Simulation summary

r2SCAN run on Rb2Ni3S4 [Fmmm] finished: lattice constant a = 5.865 Å, lattice constant b = 9.934 Å, lattice constant c = 13.80 Å, density = 3.925 g/cm³, mean distance to the nearest neighbour = 2.466 Å, shortest distance between two atoms = 2.197 Å [measured: a = 9.926, b = 13.649, c = 5.875 Å (powder X-ray diffraction, on the paper's own axes)]
HSE06 run on orthorhombic perovskite YScO3, point defect Te_Sc, 1-in-8 replacement (remark: doubtful: the cell may not be fully relaxed) finished: lattice constant a = 5.714 Å, lattice constant b = 8.087 Å, lattice constant c = 5.421 Å, mean distance from the doped site to its 6 nearest neighbours = 2.262 Å, change in volume per atom = 2.666 %
r2SCAN run on Mg9InSn2 [P4/mmm] finished: lattice constant a = 4.460 Å, lattice constant c = 13.35 Å
r2SCAN run on Ti-W-Al compound TiWAl6 [C2/m] finished: lattice constant a = 9.204 Å, lattice constant b = 3.782 Å, lattice constant c = 7.618 Å
r2SCAN run on ordered Mg0.25Cd0.75O [Cmmm] finished: lattice constant a = 6.524 Å, lattice constant b = 9.219 Å, lattice constant c = 3.245 Å
r2SCAN run on Sc5Sb4Bi [Immm], Sn substituting for Sb (site 2 of 2), 12.5% Sn finished: lattice constant a = 4.173 Å, lattice constant b = 5.909 Å, lattice constant c = 20.93 Å, mean distance from the doped site to its 6 nearest neighbours = 2.936 Å, change in volume per atom = 0.075 %
r2SCAN run on Ba2ZnTe2F2 [P-4m2], point defect Ga_Zn, 1-in-4 replacement finished: lattice constant a = 4.475 Å, lattice constant c = 9.509 Å, mean distance from the doped site to its 4 nearest neighbours = 2.796 Å, change in volume per atom = 1.389 %
PBEsol run on Co-In compound CoIn [P6/mmm], point defect Mg_In (site 2 of 2), 1-in-18 replacement finished: lattice constant a = 5.156 Å, lattice constant c = 4.357 Å, mean distance from the doped site to its 6 nearest neighbours = 2.636 Å, change in volume per atom = -0.154 %
r2SCAN run on Cs2TaClBr5 [I4mm] finished: lattice constant a = 7.649 Å, lattice constant c = 10.74 Å
r2SCAN run on ordered Hf0.25Zr0.75Zn2 [P3m1] finished: lattice constant a = 5.213 Å, lattice constant c = 8.352 Å
r2SCAN run on Ca2GaGeAs [P21/m] finished: lattice constant a = 7.362 Å, lattice constant b = 4.141 Å, lattice constant c = 8.931 Å, density = 3.801 g/cm³, mean distance to the nearest neighbour = 2.595 Å, β of the conventional cell = 107.4 °
PBEsol run on Ta-Co compound TaCo2 [Fd-3m], point defect Sc_Ta, 1-in-8 replacement finished: lattice constant a = 6.656 Å, mean distance from the doped site to its 16 nearest neighbours = 2.815 Å, change in volume per atom = 0.578 %